First-principles data

crystal  symmetry  system  method  remark  result  measured
Ca3Cu2O4Cl2  I4/mmm  (101) surface, 7.6 Å film  r²SCAN  doubtful: it includes the strain energy of another functional's geometry  surface formation energy 0.98 J m⁻²  -
stishovite (SiO2)  P42/mnm  (110) surface, 9.0 Å film  LDA  -  CBM depth below vacuum 4.59 eV  SiO2 (amorphous): electron affinity 0.9 eV (300 K, approximate)
Sn3Se2Te  P-3m1, #164  (11-20) surface, thickness t = 6.5 Å  PBE  -  calculated VBM–CBM gap 0.00 eV  -
YAu4Ag  F-43m, #216  neutral Y on the Au site, 24-atom supercell, referenced to the pure elements  LDA  doubtful: it includes the strain energy of another functional's geometry  E_form -0.92 eV  -
BeGeAs2  P3m1, #156  -  PBEsol  -  lowest optical phonon frequency at Γ (imaginary shown as negative) 62.85 cm-1  -
Ga4AlP5  Imm2, #44  (010) surface, thickness t = 9.7 Å  LDA  -  E_vac − E_VBM 5.59 eV  -
InBi  P4/nmm, #129  (001) surface, thickness t = 9.8 Å  LDA  doubtful: it includes the strain energy of another functional's geometry  surface formation energy 0.37 J m⁻²  -
NbWSSe3  P3m1, #156  neutral S interstitial, 24-atom supercell, referenced to the pure elements  PBE+D3(BJ)  -  E_form 1.92 eV  -
CoTi  Pm-3m, #221  (110) surface, thickness t = 6.2 Å  LDA  doubtful  work function φ 4.34 eV  -
In2BrCl  -  2D sheet  PBE  doubtful: the cell and its end members may not have kept one structure  mixing enthalpy ΔH_mix with respect to InCl and InBr in the same 2D structure 6.966 meV atom⁻¹  -
B20 MnSi  P2_13, #198  -  LDA  -  average DOS within approximately ±0.2 eV of the Fermi level 0.910 states/eV per atom; spin polarization near E_F -11.92 %; maximum atom-resolved spin moment 0.681 Bohr magnetons  ordered moment 0.4 μB (for Mn, roughly, in the limit of 0 K)
tetragonal WSi2  -  (001) surface, thickness t = 11.7 Å  LDA  -  average DOS within approximately ±0.2 eV of the Fermi level 0.508 states/eV per atom  -
AuIn2Sn2  C2/m, #12  -  PBEsol  -  average DOS within approximately ±0.2 eV of the Fermi level 0.439 states/eV per atom  -
Be2YNbSi2  P-3m1, #164  neutral Be vacancy, periodic cell with 24 atoms  PBEsol  -  average DOS within approximately ±0.4 eV of the Fermi level 0.284 states/eV per atom  -
Zn2PI  P3m1, #156  -  PBEsol  -  V/N 25.1 Å^3/atom  -
β-SiC  -  neutral Si vacancy, 54-atom supercell, Si-rich conditions  PET-OMAD-S (machine-learned potential)  -  E_form 8.36 eV  -
BaCdSbF  P4/nmm, #129  Sb-site Te, 12.5% Te doping  PBE  -  cell length a 4.721 Å; lattice constant c 9.650 Å; average distance from the impurity site to the 4 nearest atoms 3.075 Å; per-atom volume change ΔV/V_0 0.514 %  -
FePtPd2Ni2  C2, #5  -  EAM (force field)  -  incompressibility 186 GPa  -
Ga7P4As3  R3, #146  -  HSE06@PBE  -  calculated largest spacing between adjacent energy levels near the Fermi level 2.103 eV; calculated gap between the highest occupied and lowest unoccupied levels 2.103 eV  -
InGaB2P2Sb2  P3m1  -  PBE  -  calculated gap between the highest occupied and lowest unoccupied levels 0.092 eV  -
RuPdSi4  R-3m  neutral Si vacancy (4-fold site), 24-atom cell  r²SCAN  doubtful  average DOS within approximately ±0.4 eV of the Fermi level 0.320 states/eV per atom  -
ScInO3  R3c, #161  -  PBEsol  -  V/N 12.1 Å^3/atom  -
GaS  -  neutral S vacancy in a sheet, periodic cell with 36 atoms  PBEsol  -  thickness between the outermost atoms 4.868 Å; average outward relaxation of the first-neighbor shell around the defect -0.241 Å; maximum displacement of a host atom from its unrelaxed position 0.286 Å  -
Si6GeCSn4  Pm, #6  -  r²SCAN  -  cell length a 5.667 Å; b lattice parameter 3.850 Å; lattice constant c 12.25 Å; angle β between the conventional lattice vectors a and c 90.21 °  -
BaSrCuO2Br  R3m, #160  (11-20) surface, thickness t = 8.2 Å  revTPSS  -  calculated smallest valence-to-conduction band gap at the same k-point 1.743 eV  -
HfGeTi2O8  I-4m2, #119  -  PBEsol  -  density ρ 5.703 g/cm³; mean nearest-neighbour distance 1.833 Å; cell length a 6.517 Å; lattice constant c 6.511 Å; average distance from Ti to its 4 nearest neighbors 1.807 Å  -
Mg2ZnO3  P-3m1, #164  neutral Zn vacancy, periodic cell with 48 atoms  LDA  doubtful: the moment doesn't fit the electron count, so bands are partly filled on this k-mesh  calculated largest spacing between adjacent energy levels near the Fermi level 2.974 eV; calculated gap between the highest occupied and lowest unoccupied levels 0.000 eV  -
Ca3PbF8  Pm-3m, #221  F-site S, 1 out of 16  PBE  -  total magnetic moment per cell 0.999 Bohr magnetons; maximum atom-resolved spin moment 0.332 Bohr magnetons  -
GaAl2As3  -  (010) film, about 12 Å thick ({110} on the underlying cubic axes), with Sb for the outermost As  MS2  -  CBM depth below vacuum 4.03 eV  -
Ga2NAs  -  film with its surfaces parallel to the (11-20) planes, about 7 Å thick, orientation given in the ordered crystal's axes, with antimony in place of the outermost arsenic  PBEsol  -  mean nearest-neighbour distance 2.053 Å; thickness between the outermost atoms 7.178 Å; nearest-neighbor distance between a substituted site and the rest of the film 2.565 Å  -
pyrite CoS2  -  (001) surface, thickness t = 5.4 Å  PBE  -  magnetic moment per atom 0.33 μB per atom  -
Ti2CoNiSi2  P2_1/m, #11  -  r²SCAN  -  formation energy from the elements -0.82 eV per atom  -